In3AlNP3 (Cm) was studied in DFT (PBEsol), where its V/N equals 21.5 Å³ per atom.
VNiGe (P2_1/m) was studied in PET-OMat-S (machine-learned potential), where its V/N equals 12.8 Å³ per atom.
Within DFT (PBEsol), Ag3SbS2Se2 (P1) is found to have a V/N of 24.8 Å³ per atom.
Within DFT (r2SCAN), Al5InAs6 (P31m) is found to have a V/N of 23.7 Å³ per atom.
Within rigid-ion Morse (force field), SnSiO4 (Cc) (remark: doubtful: it relaxed to a cell whose proportions differ from the given one's by over 8%) is found to have a V/N of 16.5 Å³ per atom.
Within GFN1-xTB (tight binding), SnSi2Ge3 (C222_1) is found to have a V/N of 24.4 Å³ per atom.
Rh3Al4 (R-3m) was studied in MACE-MPA-0 (machine-learned potential), where its V/N equals 15.0 Å³ per atom.
Ag3Cu2 (R-3m) was studied in EAM (force field), where its V/N equals 15.3 Å³ per atom.
Within DFT (r2SCAN), PtSbSe (Pmn2_1) is found to have a V/N of 22.6 Å³ per atom.
CsRbCaH4 (Cmcm) was studied in DFT (r2SCAN), where its V/N equals 22.4 Å³ per atom.
Ca2Ni2Ge (C2/c) was studied in SevenNet-l3i5 (machine-learned potential), where its V/N equals 19.3 Å³ per atom.
Within PET-OMat-S (machine-learned potential), MgPb4S2Se3 (R3m) is found to have a V/N of 26.9 Å³ per atom.
Within DFT (PBEsol), Y7ScO12 (Pm) is found to have a V/N of 12.3 Å³ per atom.
MnHgSe2 (R-3m) was studied in DFT (PBEsol), where its V/N equals 21.5 Å³ per atom.
Within DFT (PBEsol), BaNiSnGe2 (Fmm2) is found to have a V/N of 21.4 Å³ per atom.
Mg3Au2Zn2 (Cmmm) was studied in optPBE-vdW, where its V/N equals 17.9 Å³ per atom.
Mg2Ga2AlVS6Se2 (Cm) was studied in MACE-MPA-0 (machine-learned potential), where its V/N equals 23.5 Å³ per atom.
Within DFT (PBEsol), Fe4Al3Si (P4/mmm) is found to have a V/N of 11.1 Å³ per atom.
Within vdW-DF-cx, PdF3 (P321) (remark: doubtful: it relaxed to a cell whose proportions differ from the given one's by over 8%) is found to have a V/N of 13.5 Å³ per atom. When it is measured, the volume is 13.03 Å³/atom (diffraction).
Within MACE-MPA-0 (machine-learned potential), RuCo4Rh4 (Cm) is found to have a V/N of 13.0 Å³ per atom.
Mo2O2ICl7 (P1) was studied in vdW-DF-C09, where its V/N equals 22.6 Å³ per atom.
Within SevenNet-l3i5 (machine-learned potential), Ba2Ag2SeTeF2 (P4mm) is found to have a V/N of 24.6 Å³ per atom.
InAl4As2Sb3 (Cm) was studied in SevenNet-0+D3(BJ) (machine-learned potential), where its V/N equals 27.2 Å³ per atom.
Ru2Cu3Al5 (C2/m) was studied in MACE-MPA-0 (machine-learned potential), where its V/N equals 14.4 Å³ per atom.
Within r2SCAN+D3(BJ), In5AlAs6 (P31m) is found to have a V/N of 27.0 Å³ per atom.
Within DFT (PBEsol), AlHfNbO6 (P4_2nm) is found to have a V/N of 11.0 Å³ per atom.
Within DFT (r2SCAN), LaAlPb2 (P-3m1) (remark: doubtful: this method may have relaxed the cell to another structure than the given one) is found to have a V/N of 30.4 Å³ per atom.
Within PET-OMat-S (machine-learned potential), MnFe3Co2SnSi (P-4m2) is found to have a V/N of 12.1 Å³ per atom.
La6Pt4NiAuIn6 (P-62m) was studied in PET-OMat-S (machine-learned potential), where its V/N equals 24.3 Å³ per atom.
WMoS2Se2 (C2/m) was studied in HSE06+D3, where its V/N equals 19.3 Å³ per atom.
TiIrPt (P6_3/mmc) was studied in DFT (r2SCAN), where its V/N equals 14.9 Å³ per atom.
Within DFT (r2SCAN), LaPS (Pnma) is found to have a V/N of 23.3 Å³ per atom.